MS-B86bl gives rhombohedral GaCuNiLa (R3m, No. 160) a theoretical band gap of 0.00 eV.
vdW-DF3-opt1 gives rhombohedral HfZnN₂ (R3̄m, No. 166) a theoretical band gap of 1.20 eV.
DFT (r2SCAN) gives orthorhombic AlIr₂Mg₂ (Immm, No. 71) a theoretical band gap of 0.00 eV.
DFT-PBEsol predicts that orthorhombic GeSiCSn (100) (Pmm2, No. 25) (12.6 Å film) has a theoretical band gap of 0.00 eV.
hybrid DFT (HSE06) gives VW2Si6 (C222) a theoretical band gap of 0.00 eV.
r2SCAN+SOC predicts that hexagonal GaRuMg₂ (P6₃/mmc, No. 194) has a theoretical band gap of 0.00 eV.
hybrid DFT (HSE06) predicts that a (101) film of PtIn2 (about 11 Å thick, with Cd for the outermost In) has a theoretical band gap of 0.00 eV.
DFT (r2SCAN) gives trigonal CuIr₄RuW₂ (112̄0) (P3m1, No. 156) (6.8 Å film) a theoretical band gap of 0.00 eV.
hybrid DFT (HSE06) gives rhombohedral ordered Hg₀.₇₅Zn₀.₂₅Te (112̄0) (R3m, No. 160) (9.1 Å film) a theoretical band gap of 1.54 eV.
hybrid DFT (HSE06) predicts that rhombohedral Bi₂Ag₃Rb₂Cs (R3̄m, No. 166) has a theoretical band gap of 1.55 eV.
DFT (LDA) gives orthorhombic VTaRu₂O₈ (Imm2, No. 44) a theoretical band gap of 0.00 eV.
HISS predicts that a (010) film of PdTi (about 11 Å thick (on the ordered crystal's own axes), with Pt for the outermost Pd) has a theoretical band gap of 0.00 eV.
HISS predicts that orthorhombic Cu₃Ba₂O₅ (Immm, No. 71) has a theoretical band gap of 0.00 eV.
hybrid DFT (HSE06) gives YCu4P2 (P42/mnm) a theoretical band gap of 0.00 eV.
DFT (r2SCAN) gives monoclinic AlSb (010) (Cm, No. 8) (4.8 Å film) a theoretical band gap of 0.00 eV. In experiments on bulk AlSb (F-43m), the band gap is 1.6 eV.
hybrid DFT (HSE06) gives monoclinic Cu₂Ca₄S₅O (C2/m, No. 12) (remark: doubtful) a theoretical band gap of 0.21 eV.
BEEF-vdW predicts that the (0001) surface of Pd3Cu (P63/mmc) (6.7 Å film) has a theoretical band gap of 0.00 eV.
DFT-PBEsol predicts that rhombohedral Zn₃Mg₂SSe₄ (112̄0) (R3m, No. 160) (6.0 Å film) has a theoretical band gap of 2.27 eV.
HSEsol gives rhombohedral NdOF a theoretical band gap of 4.82 eV.
GW (G₀W₀@r2SCAN) gives monoclinic Co₄AsP₃S₄ (Cm, No. 8) (remark: doubtful) a theoretical band gap of 1.09 eV.
hybrid DFT (HSE06) predicts that hexagonal ZnV₄C₂S (P6̄m2, No. 187) has a theoretical band gap of 0.00 eV.
hybrid DFT (HSE06) predicts that the (11-20) surface of HgGaSbTe (R3m) (6.6 Å film) has a theoretical band gap of 0.91 eV.
DFT (LDA) predicts that the (010) surface of Bi2S2Se (Immm) (13.8 Å film) has a theoretical band gap of 0.76 eV.
hybrid DFT (HSE06) gives orthorhombic BiLaTe (100) (Pnma, No. 62) (16.0 Å film) a theoretical band gap of 0.00 eV.